DFT results

Formula & Space group & System & Method & Remark & Result & experiment \\
\hline
MgSiO3 post-perovskite & Cmcm & +1% uniaxial strain along [010] & WC & - & volume per atom 8 Å3/atom & unstrained MgSiO3 (Pbca): volume 10.42 Å³/atom (diffraction) \\
MnIrCoGe & F-43m & - & DFT (LDA) & - & formation energy from the elements -0.1 eV per atom & - \\
HfZnLa2O6 & R-3 & - & DFT (PBEsol) & - & frequency of the lowest Γ-point optical mode (negative values denote imaginary frequencies) -58.86 cm⁻¹; one-third of the trace of the high-frequency dielectric tensor 5.082; long-wavelength index of refraction (isotropic average) 2.254; n_e − n_o -0.121 & - \\
Zn2PdBa & R-3m & +2.4% isotropic strain within the (0001) plane & OFR2 & - & density of states within about 0.2 eV of the Fermi energy 0.556 states/eV per atom; average Fermi velocity 5.184 10⁵ m/s; energy relative to the unstrained structure 12.27 meV per atom; mean biaxial stress (tension positive) 3.420 GPa & - \\
B3N2P & Imm2 & -1% isotropic strain within the (100) plane & GFN1-xTB (tight binding) & - & volume per atom 8 Å3/atom & - \\
Sr2CaMgO4 & I-4m2 & - & DFT (LDA) & doubtful: it includes the strain energy of another functional's geometry & formation energy from the elements -3.0 eV per atom & - \\
CaRbCsBrI3 & Imm2 & - & PET-MAD-S 1.6 (machine-learned potential) & - & frequency of the lowest Γ-point optical mode (negative values denote imaginary frequencies) 10.42 cm⁻¹ & - \\
Ga2InAgBa & Imm2 & - & DFT (r2SCAN) & - & crystal density 6.731 g/cm³; average nearest-neighbor distance 2.884 Å; cell length a 4.578 Å; lattice parameter b 4.595 Å; average nearest-neighbor distance at the 5-coordinate Ag site 2.765 Å & - \\
Sn2ZrS5Se & P3m1 & - & HISS & - & computed lowest direct bandgap 2.204 eV & - \\
PtAuSrSi2 & I-4m2 & - & WC & - & volume per atom 19 Å3/atom & - \\
SnAs & C2/m & - & SCAN+rVV10 & doubtful: the gap is so narrow that the bands may be crossed or inverted & computed band gap 0.1 eV & - \\
ordered Ba0.25Sr0.75S & Cmmm & - & DFT (r2SCAN) & without LO-TO splitting & highest-frequency Γ mode without LO–TO splitting 254 cm⁻¹ & - \\
Ga4Zn2InMgBa2 & C222 & -1.5% isotropic strain within the (001) plane & hybrid DFT (HSE06) & - & computed band gap 0.0 eV & - \\
HP1-SiS2 & - & at 4 gigapascals & rVV10 & - & computed band gap 2.4 eV & - \\
Os3V2 & I4/mmm & - & DFT (r2SCAN) & - & density of states within about 0.4 eV of the Fermi energy 0.735 states/eV per atom; highest phonon frequency at q = 0 for the cell used in the calculation 316.9 cm⁻¹ & - \\
Heusler AlCo2Nb & - & - & DFT (r2SCAN) & - & density of states within about 0.2 eV of the Fermi energy 0.211 states/eV per atom; average Fermi velocity 4.539 10⁵ m/s; spin polarization near E_F 99.97 %; largest on-site spin moment 1.187 Bohr magnetons & ordered moment 0.67 μB (for Co) \\
PbSnAu2Ag2O4 & C2 & +0.5% isotropic strain within the (001) plane & DFT (r2SCAN) & - & volume per atom 17 Å3/atom & - \\
HgInF3 & Pm-3m & - & DFT (LDA) & - & computed band gap 1.7 eV & - \\
CaSr3S4 & Cmmm & - & r²SCAN0 & - & computed lowest direct bandgap 4.383 eV & - \\
SnCu4Pd & F-43m & - & PET-MAD-S 1.6 (machine-learned potential) & - & frequency of the lowest Γ-point optical mode (negative values denote imaginary frequencies) 44.94 cm⁻¹ & - \\
SnAlMg2 & I4/mmm & - & PET-MAD-S 1.6 (machine-learned potential) & - & arithmetic mean of the Voigt and Reuss shear moduli 24.79 GPa; VRH-averaged elastic modulus E 64.20 GPa; stiffness matrix element C11 84.97 GPa; stiffness matrix element C12 40.87 GPa; stiffness matrix element C13 28.69 GPa; stiffness matrix element C33 102.8 GPa & - \\
Ge3C & R-3m & +2.4% isotropic strain within the (0001) plane & LAK & - & density of states within about 0.2 eV of the Fermi energy 0.045 states/eV per atom & - \\
Fe5S4 & I4/m & - & DFT (PBEsol) & - & transverse elastic wave velocity in the polycrystal 3.446 km s⁻¹; θ_D from elastic constants 500.2 K & - \\
TiSi & P4/mmm & on the lattice of TiAl & GAM & without LO-TO splitting & highest-frequency Γ mode without LO–TO splitting 325 cm⁻¹ & - \\
Co2PdSi2 & P4/mbm & - & DFT (PBEsol) & - & resistivity ρ at 300 K 18 micro-ohm cm & - \\
ordered Zn0.4Cd0.6S0.2Se0.8 & Imm2 & +0.75% isotropic strain within the (001) plane & M06 & doubtful: the k-mesh, or the interpolation on it, may be too coarse & computed lowest direct bandgap 2.197 eV & - \\
NiCu3 & Pm-3m & - & DFT (PBEsol) & - & formation energy from the elements 0.0 eV per atom & - \\
BaCa2Sb2 & P-3m1 & - & hybrid DFT (HSE06) & - & frequency of the lowest Γ-point optical mode (negative values denote imaginary frequencies) 72.21 cm⁻¹ & - \\
Cu2BaGeSe4 & I222 & ε_biax = +1.5% in the (001) plane, all other strains zero & DFT (r2SCAN) & - & computed band gap 0.5 eV & unstrained Cu2BaGeSe4 (trigonal, P31): band gap 1.88 eV (single crystal) \\
LaSiAl & P6_3/mmc & in the unit cell of LaGaAl & hybrid DFT (HSE06) & doubtful & density of states within about 0.2 eV of the Fermi energy 0.211 states/eV per atom & - \\
HgCd2Se3 & Cc & -1.5% isotropic strain within the (001) plane & MACE-MPA-0 (machine-learned potential) & - & frequency of the lowest Γ-point optical mode (negative values denote imaginary frequencies) 24.64 cm⁻¹ & - \\
CuAuTiMg & F-43m & - & DFT (r2SCAN) & - & density of states within about 0.2 eV of the Fermi energy 0.543 states/eV per atom; average Fermi velocity 3.899 10⁵ m/s; isotropically averaged Drude plasma energy 3.788 eV; ⟨ρλ⟩ (orientational average) 14.91 10⁻¹⁶ Ω m² & - \\